With PBEsol+DMFT at 600 K with a fixed double counting, we obtain for Ti2CS MAX phase (double counting: fixed, kelvin: 600) a minimum of the magnetic-ion character at the VBM and at the CBM (DMFT, 0 if gapless or if the gap is set by a wide band) of 0.0 %.
Calculations on Fe2Ba2OSe2F2 (space group I4/mmm) with HSE06 yield a calculated band-gap energy of 2.97 eV.
With r2SCAN, we obtain for Be2B2O5 (space group C2/c) a ρ of 2.69 g cm⁻³ and a cohesive energy of 6.50 eV atom⁻¹.
Calculations on CoRbOBr2 (space group Pbcm) with r2SCAN+rVV10 yield a volume per atom of 25.4 A^3/atom.
Calculations on the sodium copper fluoride NaCuF3 (space group Pbam) with r2SCAN yield a ΔEf of -2.29 eV atom⁻¹.
Calculations on NO4SCl (space group P21/c) with r2SCAN+D4 yield a volume per atom of 15.7 A^3/atom.
With r2SCAN, we obtain for Ag3Co(CN)6 (space group C2/m) a ΔEf of 0.38 eV atom⁻¹.
Calculations on the sodium copper gallium oxide NaCu4GaO4 (space group I41/a) with r2SCAN yield a calculated band-gap energy of 1.66 eV.
With r2SCAN+rVV10, we obtain for the lithium chromium selenide Li2CrSe2 (space group I-42d) a volume per atom of 21.4 A^3/atom.
With r2SCAN, we obtain for NaNO3 (space group Ccc2) an ion-clamped dielectric constant (r²SCAN) of 1.73.
Calculations on the sodium barium iron oxide NaBaFe2O6 (space group P4/mmm) (compare: mixture) with PBE against the same mixture yield a PBE energy relative to the mixture of competing phases of 149 meV per atom.
Calculations on the cobalt beryllium germanide Co2BeGe2 (space group P-4c2) with r2SCAN yield a bulk modulus K of 157 GPa.
With HSE06, we obtain for ZrGeF6 (space group R3) a ΔEf of -3.18 eV atom⁻¹.
With PET-OMat, anharmonic (SCPH), static frequency at 300 K, on a structure that the potential relaxed and DFT didn't, we obtain for CaCu2S2 (space group I41/amd) (temperature: 300) a static frequency of the lowest Γ-point optical phonon at room temperature from SCPH with a machine-learned potential of 18 1/cm.
Calculations on the potassium antimonide KSb (space group C2221) with HSEsol yield a magnetic moment of 0.00 μB per atom.
With PBE, we obtain for W7Rh2Sn (space group P4/mmm) a ρ of 16.35 g cm⁻³, a signed distance to the hull of all other phases (positive above) of 126 meV per atom, a cohesive energy of 7.34 eV atom⁻¹ and a N(EF) of 0.53 per eV per atom.
With r2SCAN, we obtain for the titanium chromium beryllium boride TiCrBeB (space group Pmmn) a ρ of 4.81 g cm⁻³, a signed distance to the hull of all other phases (positive above) of 218 meV per atom, a cohesive energy of 4.87 eV atom⁻¹ and a N(EF) of 0.50 per eV per atom.
With r2SCAN, we obtain for Mn4Co3GaC (space group P4/nmm) a ΔEf of -0.12 eV atom⁻¹.
Calculations on the magnesium beryllium boride MgBeB (space group F-43m) with PBE yield a ΔEf of 0.42 eV atom⁻¹.
Calculations on the cesium thallium hafnium oxide CsTlHfO3 (space group Ama2) with r2SCAN yield a magnetic moment of 0.00 μB per atom.
Calculations on LiAlC2O6 (space group R-3) with r2SCAN+rVV10 yield a calculated band-gap energy of 5.47 eV.
Calculations on chalcopyrite GaCuS2 with r2SCAN+rVV10 yield a ρ of 4.46 g cm⁻³, a signed distance to the hull of all other phases (positive above) of -69 meV per atom and a cohesive energy of 4.03 eV atom⁻¹. As measured, it has a density of 4.35 g/cm³ (chalcopyrite).
Calculations on the cobalt rhenium oxide CoRe2O8 (space group Cm) with r2SCAN+U yield a magnetic moment of 0.00 μB per atom. Experimentally, CoRe2O8 (P-3m1) has a saturation moment per atom of 0.1818 μB (powder, 2 K, VSM M-H curve to 9 T).
With r2SCAN, we obtain for Ti2Ni (space group I4/mmm) a volume per atom of 14.4 A^3/atom. As measured, Ti2Ni (Fd-3m) has a volume of 15.11 Å³/atom (diffraction).